First-principles data

ordered CdSe0.5Te0.5 (R3m), (11-20) surface plane, thickness t = 9.1 Å by HSE06@PBE -> calculated E_g 1.9 eV
In2GaAl3P6 (indium gallium aluminum phosphide) (P31m) by GGA-PBE -> harmonic mean of the directional hole effective masses 0.296 mₑ, Voigt–Reuss–Hill shear modulus 40.57 GPa, aggregate Young's modulus Y (VRH) 102.7 GPa, maximum zone-centre phonon frequency ω_max of the modelled cell 402.4 cm-1, ΔH_mix relative to GaAlP2 (P3m1) and InAlP2 (P3m1) -4.182 meV atom⁻¹, Poisson's ratio ν_H in the Hill approximation 0.266
ordered Cd0.5Zn0.5S (P-4m2), point defect Ag_Cd, 1 out of 8 by r²SCAN -> ΔE_sub 2.2 eV
fcc Rh, (311) surface plane, thickness t = 11.4 Å by LDA (VWN) -> calculated E_g 0.0 eV [experiment: bulk Rh (Fm-3m): band gap = 0 eV (a metal, no gap)]
SnGeS2Se2 (Pm) by MACE-MPA-0+D3(BJ) (machine-learned potential) -> volume per atom 23 Å³/atom
Lu2AlGaO6 (lutetium aluminum gallium oxide) (R3) by GGA-PBEsol -> effective mass of electrons 0.39 mₑ
TiBrCl (P4/nmm), (100) surface plane, thickness t = 4.6 Å by GGA-PBEsol (remark: doubtful: it includes the strain energy of another functional's geometry) -> surface formation energy 0.3 J/m²
V6Ni16Si7 (Fm-3m), Sb substituting for Si (site 2 of 2), 1 in 7 by GGA-PBE -> lattice constant a 11.20 Å, mean distance between the dopant and its 8 nearest neighbours 2.386 Å, relative change in volume per atom 3.914 %
RuNi (P4/mmm), (101) surface, 8.5 Å film by GGA-PBE -> near-Fermi-level density of states (DOS, window half-width ≈ 0.2 eV) 1.497 states/eV per atom
ordered Si0.5Ge2.5C (P-42m) by LDA (remark: doubtful) -> near-Fermi-level density of states (DOS, window half-width ≈ 0.4 eV) 0.089 states/eV per atom
W-Ag compound W3Ag (Cmmm) by GGA-PBEsol -> lattice constant a 3.183 Å, b 4.384 Å, lattice parameter c 9.107 Å, theoretical density 17.23 g/cm3, average nearest-neighbor distance 2.709 Å, minimum atomic pair distance r_min 2.709 Å
H2MnO2, 2D sheet by GGA-PBEsol -> lattice constant a 3.286 Å, thickness between the outermost atoms 4.059 Å
MoS3 (molybdenum sulfide) (Imma), neutral point defect Mo_S (2-fold site), 32-atom supercell, Mo-rich conditions by GGA-PBEsol -> formation energy 2.5 eV
CsKSnCl6 (cesium potassium tin chloride) (F-43m), (110) surface plane, thickness t = 11.1 Å by PBE0@PBE -> valence band maximum below the vacuum level 8.7 eV
L10 NiZn (P4/mmm), (110) surface, 3.8 Å film by GGA-PBE -> near-Fermi-level density of states (DOS, window half-width ≈ 0.2 eV) 0.557 states/eV per atom
KMnBi (P4/nmm), neutral Bi-on-Mn antisite, 24-atom cell by GGA-PBEsol -> net spin magnetic moment per cell 4.097 μ_B, highest spin magnetic moment among all atomic sites 3.879 μ_B